Simulation summary

formula; symmetry; method; V/N [A^3/atom]; experiment
MgTe2Zn; Pnma; DFT-PBEsol; 36; -
Ba4In2Se7Te; P1; DFT-PBEsol; 31; -
Ru8Sc2TaV5; I4/mmm; DFT-r2SCAN; 14; -
NaAlH4; I41/a; DFT-r2SCAN; 11; volume 11.92 Å³/atom (diffraction)
CsTlZn2Sb2; P-3m1; DFT-r2SCAN; 33; -
CdHgIn8Sb8Se2; Cm; DFT-PBEsol; 34; -
HgMgTe4Zn2; I-4; MACE-MPA-0+D3(BJ) (machine-learned potential); 31; -
PoSe; P4/mmm; DFT-r2SCAN; 31; -
CoNb2Si2; Immm; PET-OMat-S (machine-learned potential); 14; -
CuKO2; Cmcm; r²SCAN+D3(BJ)-ATM; 17; volume 17.39 Å³/atom (diffraction)
Mo2SSe2Te; C2/m; HSE06+D3; 21; -
Hg2Mg2S3Se; Pm; mBEEF; 25; -
Cu6NiZn; P4/mmm; DFT-r2SCAN; 12; -
Ba4Bi7Sb; P2/m; DFT-r2SCAN; 36; -
PbRuSiY; P2_1/m; DFT-PBEsol; 21; -
PdTa; P4/nmm; DFT-r2SCAN; 16; -
CoPd2Ge7Sb; P1; DFT-PBEsol; 18; -
AgTiZr; P4/nmm; DFT-PBEsol; 18; -
Au3CuTi2; P4mm; PET-OMat-S (machine-learned potential); 16; -
Sc2AuAg3; P4mm; SevenNet-0 (machine-learned potential); 19; -
Na2AlScTeSe3; C2/m; DFT-PBEsol; 23; -
S2Sc4Ta; Cmcm; PET-MAD-S 1.6 (machine-learned potential); 20; -
As2Co2CuO8; P-1; DFT-HSE06; 12; -
As4Br4SSe3; Cm; r²SCAN+D3(BJ); 26; -
AgAu6CuSn6; R3; DFT-r2SCAN; 23; -
CoPdSi2Zr; F222; DFT-PBEsol; 14; -
AuBaPb6; P4/mmm; DFT-PBEsol; 32; -
As2S3Sc6Se; C2; BEEF-vdW; 19; -
Pb10SSe8Te; P-1; PET-OMAD-S (machine-learned potential); 29; -
Co3Cu2Ni; P-6m2; DFT-PBEsol; 11; -
CGe5Si8Sn2; Pm; DFT-PBEsol; 21; -
Ag3AuGeSb3; P4/mmm; DFT-PBEsol; 22; -